DFT results

PtS₂ (R3̄m) by r2SCAN+D3(BJ) -> cell volume per atom 21.9 A^3/atom [measured: PtS2 (P-3m1): volume = 18.26 Å³/atom (diffraction)]
UV2O6 (C2/m) by OFR2 -> total magnetic moment per atom 0.44 Bohr magnetons per atom
ordered WSe₁.₅Te₀.₅ (R3m) by r2SCAN+rVV10 -> m_e* 0.45 m₀
ZnSnHg4S2Se4 (Cm) by PBEsol -> hole conductivity effective mass (directional harmonic mean) 0.672 m₀
C7H5As (Pc) by GW (G0W0@HSE06) -> calculated smallest direct gap 5.297 eV
CaHgAs (P6₃/mmc) by PBEsol -> heat of formation -0.57 eV/atom
RuIrCuZn (F-43m), on the lattice of FeIrCuZn by PBEsol -> average band velocity magnitude at E_F 2.390 10⁵ m/s
Zr8C4N (P-4m2) by SevenNet-l3i5 (machine-learned potential) -> softest optical mode frequency at q = 0 (negative if unstable) 108.4 1/cm
C₆H₄BrNO₃ (P2₁/c), at 3 GPa by PBE0 -> calculated VBM–CBM gap 2.80 eV
Sc₃Sb₂Te (C2/m), Immm order by PBEsol (remark: doubtful: it relaxed to a cell whose proportions differ from the given one's by over 8%) -> cell volume per atom 24.5 A^3/atom
ZrNbW (Imma) by r2SCAN -> calculated VBM–CBM gap 0.00 eV
Pt2SnSi2 (P63/mmc) by r2SCAN -> density of electronic states g(E) within roughly 0.2 eV on either side of the Fermi level 0.271 states/eV per atom
Sr4Al5La (P4/mmm) by HSE06 -> density of electronic states g(E) within roughly 0.2 eV on either side of the Fermi level 0.456 states/eV per atom
RuCrSb₂ (Pmc2₁), spins up-up-down-down by WC (remark: doubtful) -> ΔE relative to the FM-initialised state 71.80 meV per Cr atom
Nb₄SnC₃ (P6₃/mmc) by LDA (remark: doubtful: it includes the strain energy of another functional's geometry) -> heat of formation -0.61 eV/atom
Ta₅Se₄ (I4/m) by PET-OMAD-S (machine-learned potential) -> cell volume per atom 18.0 A^3/atom
Hg₃SnSeTe₃ (R3m) by MACE-MPA-0 (machine-learned potential) -> heat of formation -0.14 eV/atom
TaMo2Si3C6 (P3m1) by HSE06 -> calculated VBM–CBM gap 0.00 eV
ZnP₂ (Pna2₁), at 5 GPa by r2SCAN -> cell volume per atom 18.5 A^3/atom [measured: ZnP2 (P41212) at ambient pressure: volume = 19.99 Å³/atom (diffraction)]
Rh₂Mg₃ (P3̄m1) by LAK -> density of electronic states g(E) within roughly 0.2 eV on either side of the Fermi level 0.349 states/eV per atom
C₂N₄O₄Te₃ (C2/c) by HSE06+D3 -> length of lattice vector a 14.35 Å, unit-cell edge length b 9.142 Å, cell parameter along the c axis 9.197 Å, ρ 3.567 g/cm3, mean NN distance 1.505 Å, lattice parameter β (conventional cell) 125.6 degrees
Mg2SnCdSe4 (C2/m), +0.75% biaxial strain in the (010) plane by HSE06 -> cell volume per atom 23.0 A^3/atom
Nb₂Co₂GeTi (Pmc2₁) by MACE-MPA-0 (machine-learned potential) -> heat of formation -0.23 eV/atom
zinc-blende CdSe (F-43m) by PBEsol -> m_e* 0.05 m₀ [measured: CdSe (F-43m): electron mass = 0.119 m_e (film, doped, 10.5 nm, 4.2 K, cyclotron resonance)]
TaV₂WTe₈ (Imm2) by r2SCAN+rVV10 (remark: doubtful: it includes the strain energy of another functional's geometry) -> heat of formation -0.30 eV/atom
Au4Ga (I-42m) by PBEsol -> cell volume per atom 18.3 A^3/atom
C6H10Te6 (C2), at 6 GPa by rVV10 -> cell volume per atom 13.0 A^3/atom
Y₂Pb (P4/nmm), on the lattice of Y2Sb by r2SCAN -> mean NN distance 3.151 Å, ⟨d_NN⟩ (Pb site, 9-fold coordination) 3.233 Å
PbAg₂GeO₄ (I222), at 4 GPa by PBEsol -> hole conductivity effective mass (directional harmonic mean) 0.829 m₀
La2SbSe (Fd-3m), +2.4% biaxial strain in the (001) plane by sX-LDA -> calculated VBM–CBM gap 0.00 eV
ordered Hf₀.₄Zr₀.₄Ti₀.₂S₂ (R3m) by r2SCAN -> density of electronic states g(E) within roughly 0.4 eV on either side of the Fermi level 0.261 states/eV per atom
La₂NiCuGe₂ (P6̄m2), -1% biaxial strain in the (0001) plane by PBEsol+DMFT -> calculated VBM–CBM gap 0.00 eV